First-principles data

Zr2N2Te (P63/mmc); r2SCAN+rVV10; shear modulus 68 GPa; Young's modulus 177 GPa
BaGe (P212121); r2SCAN; net moment 0.0 μB per atom
Ti5MoSn3 (P63/mcm), neutral Mo vacancy; r2SCAN; change of the net moment by a vacancy 0.00 μB
Ba₂₃ZnSb₈B₈O₂₄ (P3m1), (10-12)-oriented surface; r2SCAN (remark: may be polar); surface energy 0.7 J/m²
TiZn16Sn7Si8P32 (P-4); r2SCANh; calculated band gap with spin-orbit coupling 1.63 eV; density 3.96 g/cm³; energy above competing phases 30 meV/atom
AgInTe₂ (silver indium ditelluride) (P-4m2); r2SCAN+rVV10; volume 33 Å³ per atom [lab value: AgInTe2 (I-42d): volume = 33.02 Å³/atom (diffraction)]
ZrSc₃C₃ (I4₁32); r2SCAN; density 4.13 g/cm³; energy above competing phases 22 meV/atom; cohesive energy 6.51 eV/atom; states at Fermi level 0.07 per eV per atom
TiHf₈ScN₁₂ (P2/m), (0 0 1)-oriented surface, slab: large; RPBE; adsorption energy of H by RPBE -0.42 eV; adsorption energy of S by RPBE -0.66 eV; adsorption energy of H less that of S by RPBE 0.24 eV
Mo₂ScAs₂S₂ (P6₃/mmc), no spin; r2SCAN; energy of formation -0.8 eV per atom
TiC53 (F-43m); HSE06; volume 6 Å³ per atom
Mg11CdZn12O24 (Pm); r2SCAN+rVV10; density 4.51 g/cm³; energy above competing phases 66 meV/atom; cohesive energy 4.49 eV/atom
Al₂Cu₇O₁₀ (P-1); r2SCAN+U+rVV10; energy of formation -1.4 eV per atom
Li4Ho5Ni4Ge6 (P4/mbm); r2SCAN; density 7.65 g/cm³; energy above competing phases 151 meV/atom; states at Fermi level 0.59 per eV per atom
Au₂Zr₃C₂ (R-3m), (0001)-oriented surface; r2SCAN; surface energy 0.9 J/m²
ScMg₄Ca₆LiS₁₂ (C2); r2SCAN+rVV10; density 2.67 g/cm³; energy above competing phases 33 meV/atom; cohesive energy 4.75 eV/atom
AlSrLiN₂ (P2₁/c); a fit to the RPA's screening (on r2SCAN's bands); inverse range of the screening 1.33 Å⁻¹
Nb2CuZn2Al (C2/m); r2SCAN; volume 15 Å³ per atom
CaSiTeO6 (P6322); HSE06; calculated least direct gap 5.72 eV
AlGaAs₂ (P4₁2₁2); r2SCAN+rVV10; volume 24 Å³ per atom
Rb4Mg4RhBi3 (C2/m), (001) surface; r2SCAN (remark: on (001), C next to Rh, H to Mg, Rb and Rh); energy of CH4's fragments side by side in r2SCAN 0.18 eV
Lu15MgTi7TaO40 (P1); r2SCANh; net moment 0.0 μB per atom
eta-Ni₃Ti; r2SCAN; energy of formation -0.5 eV per atom [lab value: formation enthalpy = -139.3 kJ/mol (hexagonal, 298 K)]
Zn₂Sc (P6/mmm); r2SCAN; bulk modulus 86 GPa
BePt (P4/mmm), (1 0 1)-oriented surface; r2SCAN; work function 5.4 eV